Formula  Symmetry  Case  Theory  Result  experiment
ZrMn6Sn6  P6/mmm  -  DFT (r2SCAN)  DOS within ~0.4 eV of E_F 0.664 states/eV per atom; spin polarisation near the Fermi level -40.01 %; maximum local spin moment 3.728 μ_B  ordered moment 2.11 μB (powder, for Mn, 2 K, neutron diffraction)
CdPb2Te3  Immm  (001) facet, 19.9 Å film  DFT-PBEsol  calculated smallest direct gap 0.188 eV  -